formula & space group & system & functional & remark & result & experimental value \\
\hline
rhombohedral AlInSe$_{3}$ & No. 155 & - & DFT (LDA) & - & V/N 22.5 Å³ per atom & - \\
Be2LuN2Cl & P-6m2 & - & DFT-PBE & doubtful & hole eff. mass (directional harmonic avg.) 1.118 m0 & - \\
tetragonal CdLi$_{2}$SiS$_{4}$ & No. 82 & uniaxially strained by -1% along [001] & DFT-PBE & - & V/N 21.2 Å³ per atom & - \\
WMo3Te8 & Pmm2 & - & DFT (LDA) & doubtful: it includes the strain energy of another functional's geometry & enthalpy of formation -0.13 eV per atom & - \\
hexagonal Sc$_{2}$F$_{3}$Cl$_{3}$ & No. 187 & - & DFT-PBEsol & - & calculated E$_{g}$ (direct) 2.159 eV & - \\
monoclinic Ni$_{7}$PtSi$_{8}$ & No. 8 & uniaxially strained by +1.5% along [010] & DFT-PBE & - & V/N 12.7 Å³ per atom & - \\
FeAlO3 & R32 & - & DFT-PBE & not the ground state; doubtful: it includes the strain energy of another functional's geometry & enthalpy of formation -2.07 eV per atom & - \\
Li2O & Fm-3m & -1% biaxial strain in the (111) plane & LAK & - & V/N 7.8 Å³ per atom & unstrained Li2O (Fm-3m): volume = 8.23 Å³/atom (diffraction) \\
NbLuSe$_{4}$ & - & isolated sheet, -0.75% in-plane uniaxial strain perpendicular to the shortest lattice vector & DFT-PBEsol & - & work function Φ 5.64 eV & - \\
tetragonal Bi$_{2}$PrO$_{4}$Br & No. 123 & lattice parameters set to PrBi$_{2}$O$_{4}$I values & PBE+U & - & calculated energy band gap 0.96 eV & - \\
orthorhombic ordered Ge$_{0.375}$Si$_{0.625}$ & No. 38 & +2% equibiaxial strain in (100) & WC & - & V/N 21.7 Å³ per atom & - \\
rhombohedral ordered MnZr$_{0.5}$Ti$_{0.5}$O$_{3}$ & No. 146 & - & SevenNet-0 (machine-learned potential) & without LO-TO splitting & highest phonon wavenumber at q = 0 (without LO–TO splitting) 605 cm^-1 & - \\
WMoNi2 & Pmm2 & -0.8% biaxial strain in the (100) plane & PET-OMat-S (machine-learned potential) & - & E$_{strain}$ 2.086 meV/atom; average of the two in-plane principal stresses (tension taken as positive) -3.111 GPa & - \\
orthorhombic Mo$_{3}$VP$_{4}$ & No. 25 & - & PET-OMat-S (machine-learned potential) & - & V/N 14.2 Å³ per atom & - \\
tetragonal AlNi$_{6}$Cu & No. 123 & - & DFT-PBE & - & density of states within about 0.2 eV of the Fermi energy 1.073 states/eV per atom; spin polarization near the Fermi level -46.19 %; highest spin moment of any atom 0.386 μ_B & - \\
InB5P6 & Amm2 & - & DFT (LDA) & doubtful: it includes the strain energy of another functional's geometry & enthalpy of formation 0.29 eV per atom & - \\
Ta2Nb3N5 & C2/m & at 12 GPa & DFT-r2SCAN & - & first-shell N bond distance (max.) 2.309 angstrom; ΔV/V$_{0}$ -3.412 % & - \\
tetragonal Zn$_{3}$SeTe$_{2}$ & No. 119 & - & DFT-PBE & - & V/N 28.1 Å³ per atom & - \\
NbSe2 & - & sheet & DFT-PBE & - & mean nearest-neighbor separation 2.613 angstrom; thickness between the outermost atoms 3.340 angstrom; cell parameter a 3.480 angstrom; average distance from the Nb site to its 6 nearest neighbors 2.613 angstrom & - \\
tetragonal AlGa$_{2}$As$_{3}$ & No. 119 & +3% equibiaxial strain in (001) & PBEsol+D3(BJ) & - & V/N 23.0 Å³ per atom & - \\
3R-MoSSe & R3m & +2% biaxial strain in the (0001) plane & PBE+D3(BJ) & - & softest optical mode frequency at q = 0 (negative if unstable) 203.4 cm^-1; ε$_{∞}$ (isotropic average) 14.52; isotropically averaged refractive index n(λ → ∞) 3.810 & - \\
MgCdZn2Se4 & Pm & - & DFT-PBEsol & - & hole eff. mass (directional harmonic avg.) 0.294 m0 & - \\
rhombohedral CuFeMn$_{2}$Sb$_{2}$ & No. 160 & - & DFT-PBE & - & magnetic moment 1.17 Bohr magnetons per atom & - \\
orthorhombic Sn$_{2}$Au$_{3}$Pd$_{3}$ & No. 38 & - & DFT-PBEsol & - & enthalpy of formation -0.29 eV per atom & - \\
GeSi7 & Amm2 & at 1.5 GPa & DFT-PBEsol & - & cell parameter a 3.843 angstrom; unit-cell edge length b 7.683 angstrom; c-axis length 10.85 angstrom; crystal density 2.790 g cm⁻³; mean nearest-neighbor separation 2.344 angstrom; shortest Si–X distance (X in the first shell) 2.336 angstrom & - \\
orthorhombic Sc$_{2}$PCl & No. 69 & - & DFT (LDA) & without LO-TO splitting & highest phonon wavenumber at q = 0 (without LO–TO splitting) 361 cm^-1 & - \\
CsMnP & P4/nmm & spins alternating (100) planes & DFT-PBEsol & - & crystal density 3.863 g cm⁻³; mean nearest-neighbor separation 2.696 angstrom & - \\
cristobalite-type BPO$_{4}$ & No. 82 & - & mBJ & - & CBM effective mass 0.68 m0 & - \\
rhombohedral ordered RuGe$_{0.25}$Si$_{0.75}$ & No. 146 & uniaxially strained by -1.2% along [0001] & DFT-r2SCAN & - & cell parameter a 6.704 angstrom; c-axis length 8.193 angstrom; crystal density 8.765 g cm⁻³; mean nearest-neighbor separation 2.396 angstrom; shortest Si–X distance (X in the first shell) 2.392 angstrom; first-shell Si bond distance (max.) 2.965 angstrom & - \\
rhombohedral ordered NiGa$_{0.25}$Al$_{1.75}$ & No. 160 & - & MACE-MPA-0 (machine-learned potential) & - & elastic stiffness c44 45.89 GPa & - \\
HfTiO4 & P-4m2 & at 5 GPa & DFT-PBE & - & V/N 10.4 Å³ per atom & - \\
MoS2 & - & sheet, +1.6% uniaxial strain in its plane, at right angles to a shortest lattice vector & PET-OMAD-S (machine-learned potential) & - & softest optical mode frequency at q = 0 (negative if unstable) 261.9 cm^-1 & - \\